Computed values

- orthorhombic In3AlNSb3 (Pmm2, #25), (001) plane strained biaxially by -0.5%: SCAN density of states within about 0.2 eV of the Fermi level 0.189 states/eV per atom
- Cr3Si-type Mo3Si: DFT (LDA) density of states within about 0.2 eV of the Fermi level 0.485 states/eV per atom
- monoclinic PtNi3Ti2Si2 (Pm, #6), -1.2% [001] uniaxial strain: DFT (PBE) density of states within about 0.2 eV of the Fermi level 0.477 states/eV per atom, energy relative to the unstrained cell 0.615 meV/atom, uniaxial stress, positive in tension -1.072 GPa
- rhombohedral BiRuO3 (R3m, #160), in the unit cell of BiAlO3: DFT (PBE) density of states within about 0.2 eV of the Fermi level 0.646 states/eV per atom, spin polarisation near the Fermi level -5.74 %
- hexagonal ordered Ni2Ge0.5Sn0.5 (P-6m2, #187): DFT (LDA) density of states within about 0.2 eV of the Fermi level 0.616 states/eV per atom
- L10 PtPd (P4/mmm), +0.75% biaxial strain in the (001) plane: DFT (LDA) density of states within about 0.2 eV of the Fermi level 1.901 states/eV per atom, mean Fermi velocity 3.240 10⁵ m/s
- hexagonal HfN (P63/mmc, #194): optB88-vdW (remark: doubtful: the k-mesh, or the interpolation on it, may be too coarse) density of states within about 0.2 eV of the Fermi level 0.271 states/eV per atom, mean Fermi velocity 6.353 10⁵ m/s
- Co2P (Fm-3m), +1.5% biaxial strain in the (001) plane: DFT (PBE) density of states within about 0.2 eV of the Fermi level 0.530 states/eV per atom, mean Fermi velocity 4.825 10⁵ m/s
- monoclinic PtAgCu4 (Pm, #6): DFT (PBE) density of states within about 0.2 eV of the Fermi level 0.295 states/eV per atom
- monoclinic PtPdNi2 (C2/m, #12), +2% [100] uniaxial strain: DFT (PBEsol) density of states within about 0.2 eV of the Fermi level 1.540 states/eV per atom, mean Fermi velocity 2.571 10⁵ m/s, spin polarisation near the Fermi level -69.13 %, largest spin moment on one atom 0.785 μB, energy relative to the unstrained cell 4.643 meV/atom, uniaxial stress, positive in tension 5.602 GPa
- trigonal CSi3 (P3m1, #156): DFT (PBE) density of states within about 0.2 eV of the Fermi level 0.244 states/eV per atom, mean Fermi velocity 5.640 10⁵ m/s
- tetragonal SnCdO2 (P4/nmm, #129), in the unit cell of SnGeO2: DFT (LDA) density of states within about 0.2 eV of the Fermi level 0.545 states/eV per atom
- monoclinic CrFeCl4 (Cm, #8), (001) plane strained biaxially by -1.2%: rev-vdW-DF2 density of states within about 0.2 eV of the Fermi level 0.558 states/eV per atom, spin polarisation near the Fermi level -52.25 %, largest spin moment on one atom 3.584 μB, energy relative to the unstrained cell 1.761 meV/atom, mean in-plane stress, positive in tension -1.022 GPa
- monoclinic CoPdNi2Ge4 (Pm, #6), in the unit cell of PtPdNi2Ge4: DFT (LDA) (remark: doubtful: the average over energy may be far from the value at the Fermi level itself, and can even change the other way) density of states within about 0.2 eV of the Fermi level 0.374 states/eV per atom
- CsCl-type IrAl: LDA (VWN) (remark: doubtful) density of states within about 0.2 eV of the Fermi level 0.298 states/eV per atom
- TiFeO3 (R3c): DFT (LDA) (remark: not the ground state) density of states within about 0.2 eV of the Fermi level 0.537 states/eV per atom, spin polarisation near the Fermi level -66.26 %, largest spin moment on one atom 3.480 μB [experimental value: TiFeO3 (ilmenite, R-3): ordered moment 4 μB (for Fe)]
- Sn2SiC (Cm): DFT (r2SCAN) density of states within about 0.2 eV of the Fermi level 0.146 states/eV per atom
- Cu: DFT (PBEsol) density of states within about 0.2 eV of the Fermi level 0.310 states/eV per atom, mean Fermi velocity 10.70 10⁵ m/s
- orthorhombic SrPbCuO3 (Imm2, #44), pressure: 2.5 GPa: DFT (r2SCAN) density of states within about 0.2 eV of the Fermi level 0.120 states/eV per atom
- monoclinic CrMnB8 (C2/m, #12), +2.4% [100] uniaxial strain, lateral dimensions fixed: DFT (PBE) density of states within about 0.2 eV of the Fermi level 0.164 states/eV per atom, spin polarisation near the Fermi level 25.27 %, largest spin moment on one atom 0.632 μB, energy relative to the unstrained cell 7.946 meV/atom, uniaxial stress, positive in tension 14.24 GPa
- monoclinic ordered PdSi0.25Ge0.75 (Pm, #6): DFT (r2SCAN) density of states within about 0.2 eV of the Fermi level 0.238 states/eV per atom
- LaPd2Ge2 (I4/mmm), on the lattice of LaNi2Ge2: LAK density of states within about 0.2 eV of the Fermi level 0.461 states/eV per atom
- L10 FePd (P4/mmm), at 1.5 GPa: DFT (r2SCAN) density of states within about 0.2 eV of the Fermi level 0.610 states/eV per atom, mean Fermi velocity 5.106 10⁵ m/s, spin polarisation near the Fermi level -59.54 %, largest spin moment on one atom 3.264 μB [experimental value: FePd (P4/mmm) at ambient pressure: ordered moment 3.01 μB (for Fe, extrapolated from room temperature to 0 K, by neutron diffraction)]
- tetragonal Fe5Pt3Ni2 (P4/mmm, #123), (100) plane strained biaxially by -3%: revPBE density of states within about 0.2 eV of the Fermi level 0.750 states/eV per atom, spin polarisation near the Fermi level -54.38 %, largest spin moment on one atom 2.845 μB